Calculated properties

PBE0 run on chalcopyrite CdGeAs2 in I-42d finished: calculated widest band gap in the vicinity of the Fermi level = 1.016 eV, calculated E_LUMO − E_HOMO = 1.016 eV; vs measured: band gap 0.53 eV
HSEsol run on BeZnHg3Te5 (beryllium zinc mercury telluride) in P1 finished: calculated E_g = 0.97 eV
LDA run on CrPS4 in C2/m finished: maximum site-projected spin moment = 2.926 μB; vs measured: ordered moment 2.8 μB (for Cr, 3 K, neutron powder diffraction)
PBEsol+DMFT run on Zr6Ru5Pd intermetallic in Immm, (001) surface plane, t_film = 6.9 Å finished: maximum dynamically screened moment of a d shell in the paramagnetic state = 0.072 μB, instantaneous d-shell moment (maximum over sites) = 1.494 μB, mass enhancement m*/m = 1.061
PBEsol run on CrIr2Zn intermetallic in P4/mmm, (110) surface plane, t_film = 7.7 Å finished: avg. NN distance r_NN = 2.491 angstrom, vertical distance between the film's topmost and bottommost nuclei = 6.210 angstrom, closest atom–atom distance = 2.379 angstrom
PBEsol run on BiAlB2O6 in C2, S_{O} defect (site 2 of 3), 1-in-24 replacement finished: lattice parameter a = 7.198 angstrom, unit-cell parameter b = 6.002 angstrom, c lattice constant = 6.992 angstrom, ⟨d_NN⟩ at the dopant site = 1.819 angstrom, relative change in mean atomic volume = 1.540 %
PET-OMat-S (machine-learned potential) run on K2SnZrSe4 (potassium tin zirconium selenide) in P2/m, neutral Se_{i} defect, 32-atom supercell, elemental reference states finished: energy of formation = 0.79 eV
HSE06 run on In3Ga5P2As6 in P1, neutral V_{P} defect (site 2 of 2), 32-atom supercell, elemental reference states (remark: doubtful: it includes the strain energy of another functional's geometry) finished: energy of formation = 3.03 eV
r²SCAN run on Ca2Mg3Ga intermetallic in R-3m, Si_{Ga} defect, doped with 25% silicon finished: DOS within ~0.4 eV of E_F = 0.566 states/eV per atom
HSE06 run on Pd2BiO4 (palladium bismuth oxide) in P-1, In_{Bi} defect, 1-in-4 replacement finished: DOS within ~0.4 eV of E_F = 0.034 states/eV per atom
HSE06 run on phenacite-type Ge3N4, Sc_{Ge} defect, 1-in-12 replacement finished: calculated widest band gap in the vicinity of the Fermi level = 2.393 eV, calculated E_LUMO − E_HOMO = 0.000 eV, total magnetization of the cell = 1 μB, maximum site-projected spin moment = 0.275 μB
rev-vdW-DF2 run on Mg2RuH4 (magnesium ruthenium hydride) in Cmcm, Mn_{Ru} defect, 1-in-8 replacement finished: total magnetization of the cell = 1 μB, maximum site-projected spin moment = 0.961 μB
r²SCAN run on BaSrSeTe in R3m finished: effective mass of electrons = 0.39 m0
vdW-DF2 run on CeOBiS2 (100) in P4/nmm, t_film = 8.1 Å (remark: doubtful: it includes the strain energy of another functional's geometry) finished: surface energy per unit area = 0.45 J/m2
HSE06 run on SrPb2Te3 (strontium lead telluride) in P-3m1 finished: calculated E_g = 1.71 eV
PBEsol run on Mn5Al intermetallic in Cmmm finished: V/N = 11.1 A^3/atom
PBEsol run on La2Zr3Zn2 intermetallic, (11-20)-cut slab, thickness: approx. 8 Å, indexing: ordered cell, substitution: Lu for outermost La finished: avg. NN distance r_NN = 2.894 angstrom, vertical height h between the lowest and highest atoms = 5.213 angstrom, nearest-neighbor distance between a substituted site and the rest of the film = 3.074 angstrom
v2-sregTM run on CaMgBi in I4/mmm, (100) surface, 4.5 Å film finished: electron affinity = 3.32 eV
r²SCAN run on CdZn7S6Te2 in Cm, Se_{Te} defect (next to 1 Cd and 3 Zn), 1-in-4 replacement finished: calculated widest band gap in the vicinity of the Fermi level = 1.407 eV, calculated E_LUMO − E_HOMO = 1.407 eV
HSEsol run on Ca4MgIn3 intermetallic in R-3m, Ga_{In} defect (14-fold site), 1-in-12 replacement finished: DOS within ~0.4 eV of E_F = 0.374 states/eV per atom
r²SCAN run on Ti2TaRu4Al intermetallic in R3m, neutral V_{Ta} defect, 32-atom host supercell finished: average outward movement of the atoms coordinating the defect site = 0.003 angstrom, displacement d_max of the most displaced host atom = 0.105 angstrom
r²SCAN+D3(BJ) run on Li2LaBiSe4 (lithium lanthanum bismuth selenide) in P2/m, Cl_{Se} defect (next to 2 Bi, 1 La and 3 Li), 1-in-16 replacement (remark: doubtful) finished: energy of substitution = -0.15 eV
HISS run on Zr8Au in I4/mmm, (110) surface, 13.5 Å film (remark: doubtful: it includes the strain energy of another functional's geometry) finished: surface energy per unit area = 1.84 J/m2
HSE06 run on Lu4Hf3O12 in P-1, (001) surface, 12.4 Å film finished: ionisation energy = 6.74 eV